First-principles data

compound, symmetry, case, experiment, method, remark, result
NbSnS2Se2, P-6m2, at 1 GPa, -, HSE06+D3(BJ), -, electronic density of states near the Fermi level (within about 0.2 eV) 0.427 states/eV per atom
Nb3Cu, "Cmmm, orthorhombic", -, -, DFT (PBEsol), -, electronic density of states near the Fermi level (within about 0.2 eV) 0.782 states/eV per atom; mean Fermi speed 4.346 10⁵ m/s; G_VRH 48.27 GPa; Hill-averaged Young's modulus 132.7 GPa; Poisson's ratio (Voigt–Reuss–Hill average) 0.374; polycrystalline P-wave velocity 5.208 km/s
tantalum disulphide (TaS2), "R-3m, rhombohedral", -2.4% isotropic strain within the (0001) plane, -, rVV10, -, electronic density of states near the Fermi level (within about 0.2 eV) 0.476 states/eV per atom; mean Fermi speed 5.402 10⁵ m/s; strain energy per atom 13.83 meV/atom; mean biaxial stress (tension positive) -4.730 GPa
Zr2Co2NiIr, C2/m, -, -, HISS, -, electronic density of states near the Fermi level (within about 0.2 eV) 0.698 states/eV per atom
MnNi7, "Fm-3m, cubic", -, -, DFT (PBEsol), -, electronic density of states near the Fermi level (within about 0.2 eV) 1.245 states/eV per atom; spin polarization around the Fermi energy -55.18 %; highest spin magnetic moment among all atomic sites 3.162 μ_B
ZrCo2Sb2, "I4/mmm, tetragonal", -, -, DFT (PBEsol), -, electronic density of states near the Fermi level (within about 0.2 eV) 0.566 states/eV per atom; spin polarization around the Fermi energy -7.31 %; G_VRH 28.59 GPa; Hill-averaged Young's modulus 80.15 GPa; elastic modulus C11 162.7 GPa; elastic modulus C12 110.9 GPa
LiCo2P2, "I4/mmm, tetragonal", constrained to the MgCo2P2 lattice, -, r2SCAN meta-GGA, -, electronic density of states near the Fermi level (within about 0.2 eV) 0.576 states/eV per atom
Ti2CuPd5, "I4/mmm, tetragonal", -1.2% isotropic strain within the (001) plane, -, r2SCAN meta-GGA, doubtful: two programs disagree under PBEsol, electronic density of states near the Fermi level (within about 0.2 eV) 0.676 states/eV per atom
Ti6InSb2, "P-62m, hexagonal", -, -, WC, -, electronic density of states near the Fermi level (within about 0.2 eV) 0.593 states/eV per atom
FeAu7, "Fm-3m, cubic", -, -, HSE06 hybrid DFT, not the ground state, electronic density of states near the Fermi level (within about 0.2 eV) 0.720 states/eV per atom; spin polarization around the Fermi energy -62.91 %; highest spin magnetic moment among all atomic sites 3.605 μ_B
Ag3Ga, "Pm-3m, cubic", +1.6% isotropic strain within the (111) plane, -, DFT-LDA, -, electronic density of states near the Fermi level (within about 0.2 eV) 0.305 states/eV per atom; mean Fermi speed 11.42 10⁵ m/s; strain energy per atom 4.331 meV/atom; mean biaxial stress (tension positive) 2.512 GPa
LaMo2Si2C, "P4/mmm, tetragonal", +1.6% uniaxial deformation along [110], -, HSE06 hybrid DFT, -, electronic density of states near the Fermi level (within about 0.2 eV) 0.329 states/eV per atom; strain energy per atom 3.290 meV/atom; stress along the uniaxial loading direction (positive for tension) 3.945 GPa
Ta3N, "P-6m2, hexagonal", -, -, optB88-vdW, -, electronic density of states near the Fermi level (within about 0.2 eV) 0.745 states/eV per atom; mean Fermi speed 3.842 10⁵ m/s
L12 FePd3, "Pm-3m, cubic", +4.5% isotropic strain within the (110) plane, "unstrained FePd3 (ordered AuCu3 type, Pm-3m): ordered moment = 2.73 μB (for Fe)", r2SCAN+SOC, -, electronic density of states near the Fermi level (within about 0.2 eV) 0.676 states/eV per atom; highest spin magnetic moment among all atomic sites 3.545 μ_B; maximum absolute site-resolved orbital moment m_orb 0.065 μ_B
TiPt2Se4Te2, "P-3m1, trigonal", "+2% [11-20] uniaxial strain, lateral dimensions fixed", -, r2SCAN+rVV10, -, electronic density of states near the Fermi level (within about 0.2 eV) 0.297 states/eV per atom; spin polarization around the Fermi energy 66.97 %; highest spin magnetic moment among all atomic sites 0.303 μ_B
SrAg2Zn, "R-3m, rhombohedral", -, -, HSE06 hybrid DFT, -, electronic density of states near the Fermi level (within about 0.2 eV) 0.377 states/eV per atom; mean Fermi speed 9.338 10⁵ m/s
TiCoNiAl, F-43m, -, -, DFT-LDA, -, electronic density of states near the Fermi level (within about 0.2 eV) 0.931 states/eV per atom; mean Fermi speed 2.690 10⁵ m/s; highest spin magnetic moment among all atomic sites 0.000 μ_B
MgLuNi2P2, "P-3m1, trigonal", -, -, DFT-LDA, -, electronic density of states near the Fermi level (within about 0.2 eV) 0.423 states/eV per atom
hafnium monosilicide (HfSi), "P6_3/mmc, hexagonal", -, -, vdW-DF3-opt2, -, electronic density of states near the Fermi level (within about 0.2 eV) 0.172 states/eV per atom
V8Pd, I4/mmm, -, -, AM05, -, electronic density of states near the Fermi level (within about 0.2 eV) 1.049 states/eV per atom
VS2, R-3m, +0.8% biaxial strain in the (0001) plane, -, PBEsol+SOC, -, electronic density of states near the Fermi level (within about 0.2 eV) 0.668 states/eV per atom; highest spin magnetic moment among all atomic sites 0.332 μ_B; maximum absolute site-resolved orbital moment m_orb 0.004 μ_B
Pt3PdSi2, C222, -, -, HSE06 hybrid DFT, -, electronic density of states near the Fermi level (within about 0.2 eV) 0.223 states/eV per atom; G_VRH 69.21 GPa; Hill-averaged Young's modulus 187.4 GPa; Poisson's ratio (Voigt–Reuss–Hill average) 0.354; polycrystalline P-wave velocity 4.757 km/s; transverse acoustic velocity vT in polycrystalline form 2.263 km/s
Ti2Cu3Ga, "P4/mmm, tetragonal", -, -, DFT-LDA, doubtful, electronic density of states near the Fermi level (within about 0.2 eV) 0.939 states/eV per atom
AlPd2, "I4/mmm, tetragonal", -, -, HISS, -, electronic density of states near the Fermi level (within about 0.2 eV) 0.283 states/eV per atom; mean Fermi speed 8.989 10⁵ m/s